Computed values

We ran GFN1-xTB (tight binding) on zinc-blende CuCl (space group F-43m) (initial symmetry R3m) and found that its calculated energy gap is 1.8 eV. Experimentally, it has a band gap of 3.3 eV (approximate).
When half-Heusler NiScSb is calculated with rev-vdW-DF2 (remark: doubtful: the gap is so narrow that the bands may be inverted), the average electron effective mass is 0.81 m0.
When MoSSe (space group P-3m1) (in the unit cell of HfSSe) is calculated with optB88-vdW, the calculated energy gap is 0.0 eV. When MoSSe (P3m1) is measured, the optical gap is 1.78 eV (film, 1 layer, 0 K, photoluminescence of the neutral exciton).
We ran DFT-PBEsol on AlGa5P6 (space group P3m1) and found that its ΔHf is -0.4 eV/atom.